{"formula": "TaAs", "sg": "I41md, tetragonal", "xc": "GGA-PBEsol", "bulk modulus [GPa]": 191}
{"formula": "FeCoNi2", "sg": "I-4m2, tetragonal", "xc": "MACE-MPA-0 (machine-learned potential)", "bulk modulus [GPa]": 193}
{"formula": "Zn4Te2SSe", "sg": "C2, monoclinic", "case": "C2 atomic arrangement", "xc": "Stillinger-Weber (force field)", "bulk modulus [GPa]": 82}
{"formula": "WO3", "sg": "Pm-3m", "xc": "PET-OMAD-S (machine-learned potential)", "bulk modulus [GPa]": 234, "measured": "WO3 (P21/c): bulk modulus = 27 GPa"}
{"formula": "WPtS2Te2", "sg": "Cm, monoclinic", "xc": "PET-MAD-S 1.6 (machine-learned potential)", "bulk modulus [GPa]": 51}
{"formula": "Fe", "sg": "Fm-3m, cubic", "xc": "RPBE", "remark": "doubtful", "bulk modulus [GPa]": 267, "measured": "Fe (bcc, Im-3m): bulk modulus = 168.3 GPa"}
{"formula": "In2PSb", "sg": "P-4m2", "xc": "PET-OMAD-S (machine-learned potential)", "bulk modulus [GPa]": 61}
{"formula": "Ge3As4", "sg": "P-43m, cubic", "xc": "r2SCAN+SOC", "bulk modulus [GPa]": 56}
{"formula": "hexagonal diamond Si", "xc": "SCC-DFTB (tight binding)", "bulk modulus [GPa]": 98, "measured": "Si (Fd-3m): bulk modulus = 99 GPa (experimental reference value)"}
{"formula": "CdInS2Br", "sg": "C2/m", "xc": "GGA-PBE", "bulk modulus [GPa]": 37}
{"formula": "rock-salt GeSe", "sg": "Fm-3m, cubic", "xc": "GGA-PBEsol", "bulk modulus [GPa]": 66, "measured": "GeSe (Pnma): bulk modulus = 37.9 GPa"}
{"formula": "La2CH", "sg": "R-3m, rhombohedral", "xc": "SevenNet-l3i5 (machine-learned potential)", "bulk modulus [GPa]": 54}